Simulation summary

cubic Bi12GeO20 (I23, cubic)
functional: PBE0
elastic constant C33: 121 GPa
elastic constant C44: 21.6 GPa
elastic constant C66: 21.6 GPa
expt.: C44 25.5 GPa (single crystal, 300 K)

corundum-type V2O3
functional: RPBE
elastic constant C33: 321 GPa
elastic constant C44: 119 GPa
elastic constant C66: 80.6 GPa
expt.: C33 316 GPa (high-temperature metallic phase, 298 K), C44 80 GPa (high-temperature metallic phase, 273 K)

hexagonal Re2C (P6_3/mmc, hexagonal)
functional: optB88-vdW
elastic constant C33: 922 GPa
elastic constant C44: 243 GPa
elastic constant C66: 243 GPa

YAB (YAl3(BO3)4) (R32)
functional: r²SCANh
elastic constant C33: 281 GPa
elastic constant C44: 77.3 GPa
elastic constant C66: 104 GPa
expt.: C33 270.9 GPa (295 K, ultrasonic pulse-echo), C44 74.9 GPa (295 K, ultrasonic pulse-echo)

cubic Laves phase Al2Y
functional: B3LYP
elastic constant C33: 171 GPa
elastic constant C44: 54.6 GPa
elastic constant C66: 54.6 GPa

galaxite (Al2MnO4)
functional: r²SCAN+rVV10
elastic constant C33: 280 GPa
elastic constant C44: 104 GPa
elastic constant C66: 104 GPa
expt.: C44 124.9 GPa (single crystal, Brillouin scattering)

portlandite (CaO2H2)
functional: PBE+D3
elastic constant C33: 51.4 GPa
elastic constant C44: 13.2 GPa
elastic constant C66: 36.2 GPa
expt.: C33 33.6 GPa (single crystal, Brillouin scattering), C44 12 GPa (portlandite, single crystal, Brillouin spectroscopy), C66 31.55 GPa (portlandite)

rocksalt VN (Fm-3m, cubic)
functional: vdW-DF-cx
elastic constant C33: 675 GPa
elastic constant C44: 128 GPa
elastic constant C66: 128 GPa
expt.: VN (cubic, Fm-3m): C44 132 GPa (epitaxial single-crystal film on MgO(001), 2.6 um thick, SAW velocity directional variation)

AlB2-type TiB2
functional: PBE+D3
elastic constant C33: 477 GPa
elastic constant C44: 285 GPa
elastic constant C66: 310 GPa
expt.: C33 458.1 GPa (single crystal, 300 K), C44 260 GPa (single crystal, dynamic resonance), C66 299 GPa (single crystal, 300 K, rectangular parallelepiped resonance)

chalcopyrite CdGeAs2
functional: r²SCANh
elastic constant C33: 85.5 GPa
elastic constant C44: 44.8 GPa
elastic constant C66: 41.5 GPa
expt.: C33 86.6 GPa (single crystal), C44 42.1 GPa (tetragonal, single crystal, 298 K), C66 42.3 GPa (single crystal)

antifluorite Na2S (Fm-3m)
functional: PBE+D3
elastic constant C33: 57.6 GPa
elastic constant C44: 19.1 GPa
elastic constant C66: 19.1 GPa
expt.: C44 21.3 GPa (antifluorite)

olivine Co2SiO4
functional: PBE0
elastic constant C33: 305 GPa
elastic constant C44: 67.2 GPa
elastic constant C66: 52.9 GPa

theta-Al2Cu (I4/mcm, tetragonal)
functional: r²SCAN+rVV10
elastic constant C33: 210 GPa
elastic constant C44: 29.7 GPa
elastic constant C66: 48.8 GPa

Ca4LaO(BO3)3 (Cm)
functional: r²SCAN+rVV10
elastic constant C33: 162 GPa
elastic constant C44: 32.4 GPa
elastic constant C66: 50.3 GPa

cubic BiAgCs2Cl6
functional: r2SCAN
elastic constant C33: 45.6 GPa
elastic constant C44: 8.8 GPa
elastic constant C66: 8.8 GPa
expt.: C44 8.6 GPa (give or take 1, at 293 K, by Brillouin light scattering, on a single crystal)

ulexite (NaCaB5O6(OH)6·5H2O)
functional: PBE0
elastic constant C33: 61.9 GPa
elastic constant C44: 16.8 GPa
elastic constant C66: 12.4 GPa